First-principles data

Ga substituting for Ge in La2Cu2GeSn (P-6m2) (1 in 4) was studied in r²SCAN, where its cell length a equals 4.432 Å, its c-axis lattice parameter equals 8.373 Å, its average of the 3 shortest interatomic distances from the doping site equals 2.548 Å and its lattice volume change on a per-atom basis equals 0.426 %. Within r²SCAN, the Sc_Nb defect in Cr3Si-type Nb3Rh (1-in-24 replacement) is found to have a cell length a of 5.154 Å, an average of the 14 shortest interatomic distances from the doping site of 3.010 Å and a lattice volume change on a per-atom basis of 0.310 %. Within r²SCAN, ScZn2Ga (#123) is found to have a cell length a of 4.002 Å and a c-axis lattice parameter of 4.104 Å. Within r²SCAN, Sr2CoTaO6 (Fm-3m) is found to have a cell length a of 7.765 Å. Within r²SCAN, Ti4AlN3 (P63/mmc) is found to have a cell length a of 2.981 Å and a c-axis lattice parameter of 23.39 Å. In experiments on Ti4AlN3 (P63/mmc), a = 2.988 Å (powder, X-ray diffraction). Si3Ge2Sn (I-4m2) was studied in HSE06, where its cell length a equals 4.019 Å, its c-axis lattice parameter equals 17.16 Å, its crystallographic density Dx equals 4.170 g/cc, its mean NN distance equals 2.438 Å and its minimum pair distance r_min (H atoms omitted) equals 2.399 Å. Ga4NAs2Sb (I-42m) was studied in r²SCAN, where its cell length a equals 5.519 Å, its c-axis lattice parameter equals 10.72 Å, its crystallographic density Dx equals 5.740 g/cc, its mean NN distance equals 2.195 Å and its minimum atomic pair distance r_min equals 2.002 Å. Within HSE06, the Ni_Co defect in olivine-type cobalt(III) phosphate (x_Ni = 12.5%) (remark: not the ground state) is found to have a cell length a of 9.576 Å, a cell length b of 5.854 Å, a c-axis lattice parameter of 4.801 Å, an average of the 6 shortest interatomic distances from the doping site of 1.997 Å and a lattice volume change on a per-atom basis of -1.214 %. Within r²SCAN, BaMnPF (#129) is found to have a cell length a of 4.255 Å, a c-axis lattice parameter of 9.460 Å, a crystallographic density Dx of 4.697 g/cc, a mean NN distance of 2.587 Å and a minimum atomic pair distance r_min of 2.541 Å. In experiments on it, a = 4.179, c = 9.504 Å (293 K, diffraction). Within r²SCAN, Lu2NiGa (P4/mmm) is found to have a cell length a of 3.347 Å, a c-axis lattice parameter of 6.910 Å, a crystallographic density Dx of 10.26 g/cc, a mean NN distance of 2.893 Å and an average bond length from Lu to its 14 closest atoms of 3.125 Å. Within r²SCAN, Zr substituting for Ta in HfTaAg (P4/nmm) (1 in 8) is found to have a cell length a of 3.430 Å, a c-axis lattice parameter of 9.699 Å, an average of the 14 shortest interatomic distances from the doping site of 3.139 Å and a lattice volume change on a per-atom basis of 1.079 %. O substituting for C (site 3 of 3) in Zr2Ta3C5 (R-3m) (20% O) was studied in r²SCAN, where its cell length a equals 3.219 Å, its average of the 6 shortest interatomic distances from the doping site equals 2.351 Å and its lattice volume change on a per-atom basis equals 0.680 %. Within r²SCAN, the Sn_Sb defect in YGa2Sb (#123) (1-in-8 replacement) is found to have a cell length a of 4.506 Å, a c-axis lattice parameter of 4.314 Å, an average of the 12 shortest interatomic distances from the doping site of 3.112 Å and a lattice volume change on a per-atom basis of -0.224 %. Within rev-vdW-DF2, Sn2Sb2STe4 (#12) is found to have a cell length a of 7.473 Å, a cell length b of 4.315 Å, a c-axis lattice parameter of 17.15 Å, a crystallographic density Dx of 6.144 g/cc, a mean NN distance of 3.018 Å and an average bond length from Sb to its 6 closest atoms of 3.109 Å. D019 Ti3Sn (#194) was studied in r²SCAN, where its cell length a equals 5.891 Å, its c-axis lattice parameter equals 4.752 Å, its crystallographic density Dx equals 6.099 g/cc, its mean NN distance equals 2.916 Å and its minimum atomic pair distance r_min equals 2.911 Å. Experimentally, it has a = 5.916, c = 4.764 Å (hexagonal D0_19, literature value) and a density of 6 g/cm³. A sheet of Zr6PS9Te2 (close dopant pair) was studied in r²SCAN, where its cell length a equals 12.85 Å, its cell length b equals 22.52 Å, its distance between the outermost atomic planes equals 3.736 Å and its shortest P–P distance equals 2.232 Å.